Computed values

vdW-DF-cx run on Lu in P63/mmc finished: magnetization M = 0.00 Bohr magnetons per atom
r2SCAN+rVV10 run on mullite-type BiMn2O5 finished: elastic stiffness coefficient c33 = 299 GPa, elastic stiffness coefficient c44 = 86.5 GPa, elastic stiffness coefficient c66 = 73.3 GPa
HSE run on orthorhombic bismuth oxide iodate in Pca21 finished: formation enthalpy = -0.65 eV atom⁻¹
rVV10 run on CsCl-type TmZn finished: isotropic shear modulus = 33.5 GPa, tensile modulus (isotropic) = 85.9 GPa, ν_iso = 0.284, elastic stiffness coefficient c11 = 94.4 GPa, elastic stiffness coefficient c12 = 52.3 GPa, elastic stiffness coefficient c13 = 52.3 GPa; vs expt.: shear modulus 38.1 GPa (single crystal, 300 K, Hill average of measured single-crystal elastic constants), Young's modulus 97 GPa (single crystal, 300 K, Hill average of measured single-crystal elastic constants), Poisson's ratio 0.27 (single crystal, 300 K, Hill average of measured single-crystal elastic constants), C11 103.03 GPa (300 K), C12 55.2 GPa (at 300 K)
r2SCAN+D3 run on vulcanite copper(II) telluride in Pmmn finished: cell length a = 3.215 Å, lattice constant b = 3.974 Å, length of lattice vector c = 7.006 Å; vs expt.: a = 3.149, b = 4.086, c = 6.946 Å (on the paper's own axes)
GGA-PBEsol run on orthorhombic lithium metagermanate in Cmc21 finished: electronic part of the relative permittivity (εel) = 3.07
GGA-PBE run on orthorhombic Gd1 Pt1 in Pnma finished: spin magnetic moment μS on the gadolinium atom = 6.96 μB
GGA-PBEsol run on cubic La1 Ru4 Sb12 in Im-3 finished: cell volume per atom = 23.4 Å3/atom